Simulation summary

DFT-r2SCAN run on Cd2BiPO6 (space group Cmc21) finished: electron effective mass = 1.10 electron masses
DFT-r2SCAN run on intermetallic NiIr₂Cu₅ (space group Pmmm) finished: density of states within about 0.2 eV of the Fermi level = 0.919 states/eV per atom
DFT-r2SCAN run on Tl5Br4I (space group C2/m), +1.5% biaxial strain in the (001) plane finished: electron effective mass = 0.34 electron masses
PET-MAD-S 1.6 (machine-learned potential) run on intermetallic BaZnIn₆ (space group P4/mmm) finished: shear modulus (Hill average) = 20.76 GPa, Young's modulus (Hill average) = 53.68 GPa, elastic constant C11 = 60.18 GPa, elastic constant C12 = 33.39 GPa, elastic constant C13 = 28.19 GPa, elastic constant C33 = 92.77 GPa
rev-vdW-DF2 run on Hf₃B₂N (space group P3̄m1), uniaxial strain ε = +2.4% along [0001] finished: calculated band gap = 0.0 eV
DFT-PBEsol run on Nb₃Hf₃Ge₂Si (space group P6̄2m) finished: density of states within about 0.2 eV of the Fermi level = 0.582 states/eV per atom
PET-MAD-S 1.6 (machine-learned potential) run on intermetallic ScPt₂Hg (space group P4/mmm) finished: lowest optical phonon at the zone centre (negative if imaginary) = 79.19 cm⁻¹
DFT-r2SCAN run on Al₃B₄N₅As₂ (space group Imm2) finished: density of states within about 0.4 eV of the Fermi level = 0.109 states/eV per atom
SCAN+rVV10 run on RhAg3Cu4 (space group P2/m), +2.4% biaxial strain in the (001) plane finished: density of states within about 0.2 eV of the Fermi level = 0.489 states/eV per atom
optPBE-vdW run on intermetallic UPt₂ (space group Cmcm) finished: calculated band gap = 0.0 eV; vs experimental value: UPt2 (phase not stated): band gap = 0 eV (a metal, no gap)
DFT-HSE06 run on intermetallic Co₃Pd₂ (space group R3̄m), magnetic ordering: ferromagnetic finished: density of states within about 0.4 eV of the Fermi level = 0.571 states/eV per atom, spin polarisation near the Fermi level = -61.43 %, largest spin moment on one atom = 2.147 μB
DFT-HSE06 run on InGaAl4Sb4As2 (space group Cm) finished: calculated smallest direct gap = 0.797 eV
DFT-r2SCAN run on intermetallic Ni₂CuSn₄ (space group R3̄m) finished: bulk modulus = 100 GPa
rMS-RPBEl run on Cu3AsS4 (space group Pmn21) (remark: doubtful: it includes the strain energy of another functional's geometry) finished: formation energy = -0.1 eV per atom; vs experimental value: formation enthalpy = -172.2 kJ/mol, or -0.2231 eV/atom (powder, 298 K, EMF)
DFT-r2SCAN run on lanthanum ruthenium tin silicide LaRuSnSi (space group P2₁/m) finished: mean distance from the Sn site to its 3 nearest neighbours = 2.793 Å
DFT-HSE06 run on intermetallic MoFeGa (space group Imm2), ++− spin pattern (remark: doubtful: it relaxed to a cell whose proportions differ from the given one's by over 8%) finished: volume = 14 Å³ per atom
HSE06@PBE run on cesium lutetium cadmium sulfide CsLuCdS₃ (space group Cmcm) finished: calculated smallest direct gap = 3.694 eV
PET-OMat-S (machine-learned potential) run on lanthanum lead oxide La₄Pb₂O (space group I4/mmm), uniaxial strain ε = -1.2% along [100] finished: volume = 30 Å³ per atom
DFT-HSE06 run on intermetallic MgY₂Ag (space group P4mm) finished: density of states within about 0.4 eV of the Fermi level = 0.826 states/eV per atom
r²SCAN+D3(BJ) run on RuO4 (space group C2/c) finished: calculated smallest direct gap = 2.652 eV
PET-OMat-S (machine-learned potential) run on Pd7PbP2 (space group I4/mmm), -2.4% biaxial strain in the (001) plane finished: energy relative to the unstrained cell = 13.44 meV/atom, mean in-plane stress, positive in tension = -5.662 GPa
DFT (LDA) run on Sb2AlPAs2 (space group P3m1), at 3 GPa finished: density of states within about 0.4 eV of the Fermi level = 0.246 states/eV per atom
DSH run on NaO₂Br (space group C2/c), in the unit cell of NaO₂Cl finished: calculated smallest direct gap = 4.800 eV
DFT-r2SCAN run on yttrium scandium gold silicide YScAu₂Si₂ (space group P3m1) (remark: doubtful: the average over energy may be far from the value at the Fermi level itself, and can even change the other way) finished: density of states within about 0.2 eV of the Fermi level = 0.465 states/eV per atom